| compound | symmetry | system | functional | remark | result | expt. |
|---|---|---|---|---|---|---|
| Li₁₆N₈Nb₂O | R3̄ | +1.6% biaxial strain in (0001), no Poisson relaxation | PET-OMat-S (machine-learned potential) | - | strain energy 2.917 meV/atom; average in-plane stress (σ_xx + σ_yy)/2 (tensile > 0) 2.863 GPa | - |
| GeLa₂O₇Si | Cm | - | r2SCAN+D3(BJ)-ATM | - | calculated energy band gap 4.91 eV | - |
| Ge3Si5 | P3m1 | - | r2SCAN | - | volume 21.0 Å^3/atom | - |
| HfLi₂Ta | Pmm2 | - | PBEsol | - | electronic DOS in a window of about ±0.2 eV centered on the Fermi energy 0.616 states/eV per atom; mean Fermi velocity ⟨v_F⟩ 4.563 10⁵ m/s | - |
| Sr4Cr6WO16 | C2 | - | PBE+U | - | E_f -2.39 eV per atom | - |
| AlGa₂O₆Sc | R3 | - | SevenNet-l3i5 (machine-learned potential) | - | volume 10.1 Å^3/atom | - |
| gallium orthoniobate (GaNbO₄) | P4̄m2 | - | MACE-MPA-0 (machine-learned potential) | - | volume 10.7 Å^3/atom | GaNbO4 (C2): volume = 12.59 Å³/atom (diffraction) |
| Ti2PtPdSi4 | Pm | at 5 GPa | revTPSS | - | electronic DOS in a window of about ±0.2 eV centered on the Fermi energy 0.403 states/eV per atom | - |
| V5B2Si | I4/mcm | -1.2% uniaxial strain along [100] | r2SCAN | - | c lattice constant 10.74 Å; ρ 5.739 g cm⁻³; avg. NN distance r_NN 2.164 Å; distance from silicon to the closest atom in its first coordination shell 2.443 Å; longest Si bond length in the first coordination shell 2.684 Å; mean transverse strain ε_trans 0.234 % | unstrained V5B2Si (I4/mcm): a = 5.81, c = 10.79 Å (diffraction) |
| B1 lithium chloride | - | -2% uniaxial strain parallel to [111] | r2SCAN | doubtful | calculated energy band gap 7.24 eV | unstrained LiCl (Fm-3m): band gap = 9.4 eV |
| spinel trisilicon tetranitride | - | - | r2SCAN | - | lattice parameter a 7.730 Å; ρ 4.034 g cm⁻³; avg. NN distance r_NN 1.803 Å; distance from silicon to the closest atom in its first coordination shell 1.773 Å; longest Si bond length in the first coordination shell 1.877 Å | a = 7.738 Å (spinel-type high-pressure modification), density = 3.93 g/cm³ (γ, structural data) |
| Fe7Ru | P-6m2 | at 16 GPa | r2SCAN | - | volumetric change -4.397 % | - |